Simulation summary

Compound	Space group	System	Method	Result	measured
N2TiW	P-3m1	under 15 GPa pressure	GGA-PBEsol	unit cell dimension a 2.789 Å; length of lattice vector c 5.532 Å; ρ 11.58 g/cm3; avg. NN distance rNN 2.108 Å; average distance from the W site to its 6 nearest neighbors 2.152 Å	-
HfV	P-6m2	-	GGA-PBEsol	unit cell dimension a 3.022 Å; length of lattice vector c 4.479 Å; ρ 10.75 g/cm3; avg. NN distance rNN 2.839 Å	-
ordered MoSe1.5Te0.5	Pmm2	(010) biaxial strain, ε = -1.5%	PBE+D3(BJ)	unit cell dimension a 3.283 Å; cell parameter along the b axis 13.14 Å; length of lattice vector c 5.676 Å; ρ 7.547 g/cm3; avg. NN distance rNN 2.551 Å; shortest bond length from Se to its first coordination sphere 2.516 Å	-
Ho2Ni12P7	P-6	-	GGA-PBE	unit cell dimension a 9.016 Å; length of lattice vector c 3.678 Å	a = 9.063, c = 3.673 Å (Zr2Fe12P7 type)
Tm2Co5Sn9	I4/mmm	-	GGA-PBE	unit cell dimension a 6.310 Å; length of lattice vector c 15.69 Å	-
SnGe3O8	C2/m	+1% uniaxial strain along [001]	DFT-LDA	unit cell dimension a 8.840 Å; cell parameter along the b axis 5.905 Å; length of lattice vector c 4.530 Å; ρ 6.526 g/cm3; avg. NN distance rNN 1.895 Å; shortest bond length from Sn to its first coordination sphere 2.011 Å	-
AsClCuGa	I2_12_12_1	-	GGA-PBE	unit cell dimension a 5.816 Å; cell parameter along the b axis 5.997 Å; length of lattice vector c 10.73 Å; ρ 4.325 g/cm3; avg. NN distance rNN 2.425 Å	-
NaH6TeO6F	R3	-1.6% uniaxial strain along [0001]	GGA-PBE	unit cell dimension a 6.162 Å; length of lattice vector c 13.29 Å; ρ 3.098 g/cm3; avg. NN distance rNN 1.203 Å; shortest bond length from F to its first coordination sphere 1.502 Å; maximum first-shell bond length around fluorine 1.502 Å	-
Gd2ZnSb2	Ibam	-	PBE+U	unit cell dimension a 6.508 Å; cell parameter along the b axis 13.07 Å; length of lattice vector c 6.412 Å	-
AsEuLi	Pnma	-	PBE+U	unit cell dimension a 7.563 Å; cell parameter along the b axis 4.492 Å; length of lattice vector c 8.086 Å	-
CoGeNa2O4	Pmn2_1	without spin polarization	GGA-PBEsol	unit cell dimension a 6.628 Å; cell parameter along the b axis 6.026 Å; length of lattice vector c 5.220 Å; ρ 3.848 g/cm3; avg. NN distance rNN 1.910 Å	-
CNbTa	P3m1	-	GGA-PBEsol	unit cell dimension a 3.101 Å; length of lattice vector c 4.934 Å; ρ 11.55 g/cm3; avg. NN distance rNN 2.177 Å; shortest bond length from Ta to its first coordination sphere 2.174 Å; maximum first-shell bond length around tantalum 2.174 Å	-
Fe2Ni3Pt3	P-4m2	(001) biaxial strain, ε = -3%	GGA-PBEsol	unit cell dimension a 3.566 Å; length of lattice vector c 7.694 Å; ρ 14.81 g/cm3; avg. NN distance rNN 2.522 Å; shortest bond length from Pt to its first coordination sphere 2.522 Å; maximum first-shell bond length around platinum 2.689 Å	-
SnGeSeTe	Cm	-	GGA-PBEsol	unit cell dimension a 13.95 Å; cell parameter along the b axis 4.179 Å; length of lattice vector c 7.307 Å; ρ 6.311 g/cm3; avg. NN distance rNN 2.828 Å; interaxial angle β in the conventional cell 100.5 °	-
Al7As2N2P3	Cm	under 6 GPa pressure	GGA-PBEsol	unit cell dimension a 11.96 Å; cell parameter along the b axis 3.630 Å; length of lattice vector c 10.67 Å; ρ 3.302 g/cm3; avg. NN distance rNN 2.140 Å; shortest bond length from Al to its first coordination sphere 1.888 Å	-
ordered W0.5Mo0.5SSe	P-6m2	(0001) biaxial strain, ε = +1.5%	PBE+D3(BJ)	unit cell dimension a 3.261 Å; length of lattice vector c 12.33 Å; ρ 7.338 g/cm3; avg. NN distance rNN 2.479 Å; shortest bond length from S to its first coordination sphere 2.426 Å; maximum first-shell bond length around sulfur 2.426 Å	-
CrO6SeY	P-31c	-	PBE+U	unit cell dimension a 5.039 Å; length of lattice vector c 9.701 Å	-
Ag2InSn	P-6m2	-	GGA-PBE	unit cell dimension a 3.317 Å; length of lattice vector c 9.302 Å; ρ 8.416 g/cm3; avg. NN distance rNN 2.991 Å	-
CoNi5O6	P-3m1	-	GGA-PBEsol	unit cell dimension a 2.903 Å; length of lattice vector c 14.47 Å; ρ 7.052 g/cm3; avg. NN distance rNN 2.061 Å; shortest bond length from Co to its first coordination sphere 2.095 Å; maximum first-shell bond length around cobalt 2.095 Å	-
oP10-B4Fe	-	(100) biaxial strain, ε = -0.8%	GGA-PBEsol	unit cell dimension a 4.499 Å; cell parameter along the b axis 5.223 Å; length of lattice vector c 2.966 Å; ρ 4.721 g/cm3; avg. NN distance rNN 1.752 Å; shortest bond length from Fe to its first coordination sphere 1.986 Å	B4Fe (orthorhombic Pnnm): a = 4.579, b = 5.298, c = 2.999 Å (single crystal X-ray diffraction, on the paper's own axes)
La2PtSi6	Amm2	(001) biaxial strain, ε = -2.4%	GGA-PBEsol	unit cell dimension a 3.993 Å; cell parameter along the b axis 3.889 Å; length of lattice vector c 22.40 Å; ρ 6.123 g/cm3; avg. NN distance rNN 2.510 Å; shortest bond length from La to its first coordination sphere 3.016 Å	-
AlBNAs	R3m	-1.5% biaxial strain in the (0001) plane	GGA-PBEsol	unit cell dimension a 3.202 Å; length of lattice vector c 16.33 Å; ρ 4.353 g/cm3; avg. NN distance rNN 1.780 Å; shortest bond length from N to its first coordination sphere 1.580 Å; maximum first-shell bond length around nitrogen 1.580 Å	-
Ag4VF7	Cm	-	PBE+U	unit cell dimension a 11.82 Å; cell parameter along the b axis 6.892 Å; length of lattice vector c 6.839 Å; interaxial angle β in the conventional cell 124.8 °	-
hexagonal Co2Ge	P63/mmc	at 10 GPa	r²SCAN	unit cell dimension a 3.910 Å; length of lattice vector c 4.864 Å; ρ 9.827 g/cm3; avg. NN distance rNN 2.315 Å; shortest bond length from Ge to its first coordination sphere 2.257 Å; maximum first-shell bond length around germanium 2.564 Å	Co2Ge (P63/mmc) at ambient pressure: a = 3.914, c = 5.004 Å (X-ray diffraction); Co2Ge (hexagonal, P63/mmc) at ambient pressure: density 8.91 g/cm³ (theoretical)